formula & symmetry & case & lab value & method & remark & result \\
\hline
face-centered cubic Pt & - & Pb at a substitutional site (PbPt), 1-in-27 replacement & - & AM05 & - & mean density of states in a window of roughly ±0.4 eV centred on E$_{F}$ 1.389 states/eV per atom \\
GaCdCuS$_{3}$ & Cm & (010) surface plane, 7.7 Å slab & - & DFT (LDA) & - & ionization potential (IP) 5.44 eV \\
BeGeAs2 & I-42d & - & - & DFT-HSE06 & - & formation energy -0.26 eV atom⁻¹ \\
SbFeO$_{2}$F$_{2}$ & C2/c & Hf-for-Sb substitution (HfSb), 1-in-6 replacement & - & DFT-r2SCAN & doubtful & net spin magnetization integrated over the cell 0.000 μ_B; maximum local spin moment 4.064 μ_B \\
PdCoSb$_{2}$ & P$\bar{3}$m1 & - & - & DFT-r2SCAN & - & mean density of states in a window of roughly ±0.2 eV centred on E$_{F}$ 0.571 states/eV per atom; mean Fermi velocity ⟨v$_{F}$⟩ 5.321 10⁵ m/s \\
NbCoGe$_{2}$ & P4/nmm & (101) surface plane, 13.5 Å slab & - & BEEF-vdW & - & theoretical energy gap 0.00 eV \\
AlCr$_{2}$C & R$\bar{3}$m & Si-for-Al substitution (SiAl), 1-in-7 replacement & - & HISS & doubtful: the result may owe much to the strain of another method's geometry & mean density of states in a window of roughly ±0.4 eV centred on E$_{F}$ 0.233 states/eV per atom; spin polarization near E$_{F}$ -1.25 %; net spin magnetization integrated over the cell 31.24 μ_B; maximum local spin moment 2.404 μ_B \\
Au$_{2}$Zr & I4/mmm & - & - & DFT-PBEsol & - & cell volume per atom 18.3 Å^3/atom \\
In$_{4}$Ni$_{2}$MgCa & Amm2 & - & - & r2SCAN+rVV10 & - & mean density of states in a window of roughly ±0.4 eV centred on E$_{F}$ 0.406 states/eV per atom \\
Ti$_{6}$CN$_{2}$ & P4$_{2}$/mnm & (001) surface plane, 18.2 Å slab & - & DFT-r2SCAN & - & mean density of states in a window of roughly ±0.2 eV centred on E$_{F}$ 0.654 states/eV per atom \\
InAgAu$_{2}$Sb & P3m1 & (11$\bar{2}$0) surface plane, 6.4 Å slab & - & DFT-r2SCAN & - & surface formation energy 0.59 J/m² \\
stannite Cu2CdGeSe4 & I-42m & Cl substituting for Se, 1 in 16 & undoped Cu2CdGeSe4 (tetragonal stannite, I-42m): band gap = 1.2 eV (single crystal, 300 K, optical absorption) & DFT-HSE06 & doubtful & theoretical width of the largest electronic gap close to E$_{F}$ 0.503 eV \\
HfSnS3Se & P3m1 & - & - & rVV10 & - & theoretical width of the largest electronic gap close to E$_{F}$ 0.400 eV; theoretical highest occupied to lowest unoccupied eigenvalue gap 0.400 eV \\
MgCdS2 & P3m1 & Mn substituting for Cd (site 2 of 3), 1 in 9 & - & r2SCAN+rVV10 & - & substitution energy E$_{sub}$ -0.66 eV \\
B2 MnPd & Pm-3m & Cr substituting for Mn, 1 in 16 & - & DFT-r2SCAN & - & a-axis lattice constant 3.108 Å; avg. dopant–NN distance (8 neighbors) 2.711 Å; ΔV/V (per-atom volumes) 0.032 % \\
Co₂DySi₂ & I4/mmm, #139 & Si_Co⁰, simulation box of 25 atoms & - & MVS & - & mean density of states in a window of roughly ±0.4 eV centred on E$_{F}$ 0.706 states/eV per atom; spin polarization near E$_{F}$ -19.08 %; net spin magnetization integrated over the cell 27.64 μ_B; maximum local spin moment 5.065 μ_B \\
Mo$_{4}$ZrHf$_{3}$Si$_{4}$ & Pm & - & - & r2SCAN+SOC & doubtful: it includes the strain energy of another functional's geometry & formation energy -0.75 eV atom⁻¹ \\
Sn$_{2}$CaS$_{5}$ & Pmmn & 2D sheet, 1L & - & HSE06+D3(BJ) & - & EA 4.57 eV \\
CaYTeSe & R3m & (11-20) surface, 4.2 Å film & - & r2SCAN+rVV10 & - & mean density of states in a window of roughly ±0.2 eV centred on E$_{F}$ 0.926 states/eV per atom \\
InCoRhHf & I$\bar{4}$m2 & Cu-for-Rh substitution (CuRh), 1-in-8 replacement & - & DFT-r2SCAN & - & mean density of states in a window of roughly ±0.4 eV centred on E$_{F}$ 0.323 states/eV per atom; spin polarization near E$_{F}$ 0.31 %; net spin magnetization integrated over the cell 0.287 μ_B; maximum local spin moment 1.551 μ_B \\
Mo$_{5}$Ta$_{2}$ & R$\bar{3}$m & - & - & DFT-HSE06 & doubtful: it includes the strain energy of another functional's geometry & formation energy -0.17 eV atom⁻¹ \\
CoHfGe & Pnma & (001) surface plane, 3.6 Å slab & - & DFT (LDA) & - & mean density of states in a window of roughly ±0.2 eV centred on E$_{F}$ 0.771 states/eV per atom \\
Sc3CuO & Cmcm & neutral Cu vacancy, 30-atom cell & - & DFT-r2SCAN & - & average nearest-neighbor outward relaxation at the defect site 0.000 Å; largest displacement of a host atom 0.047 Å \\
CsKZnSn & Amm2 & Ba substituting for K, 1 in 8 & - & PET-OMat-S (machine-learned potential) & - & substitution energy E$_{sub}$ -0.22 eV \\
Mg$_{2}$Pb$_{3}$GeSn$_{2}$Se$_{8}$ & C2/m & - & - & GW (G0W0 from r2SCAN) & - & theoretical energy gap 0.71 eV \\
AlCo$_{2}$YC & Cmcm & (100) surface plane, 3.8 Å slab & - & DFT-r2SCAN & doubtful & mean density of states in a window of roughly ±0.2 eV centred on E$_{F}$ 0.768 states/eV per atom \\
Ag2Nb3Se6Te & Amm2 & (010) surface, 5.1 Å film & - & optB88-vdW & - & E$_{vac}$ − E$_{F}$ 5.02 eV \\
Sc5GaN6 & C2/m & (010) surface, 4.7 Å film & - & HSEsol & - & theoretical energy gap 0.38 eV \\
PtPdRb$_{2}$O$_{4}$ & Amm2 & (010) surface plane, 7.3 Å slab & - & DFT-HSE06 & doubtful: it includes the strain energy of another functional's geometry & surface formation energy 0.18 J/m² \\
Cu$_{8}$AgPt$_{3}$ & Pmmm & Fe-for-Pt substitution (FePt) (next to 12 Cu), 1-in-12 replacement & - & r2SCAN+rVV10 & - & mean density of states in a window of roughly ±0.4 eV centred on E$_{F}$ 0.407 states/eV per atom; spin polarization near E$_{F}$ -14.69 %; net spin magnetization integrated over the cell 3.693 μ_B; maximum local spin moment 3.245 μ_B \\
Fe3Co2Pt & P-3m1 & - & - & DFT-PBEsol & - & lowest zone-centre optic mode frequency (negative when imaginary) 126.3 1/cm \\
Ir$_{2}$YP$_{2}$ & P4/nmm & (100) surface plane, 6.1 Å slab & - & DFT-PBEsol & - & surface formation energy 1.55 J/m² \\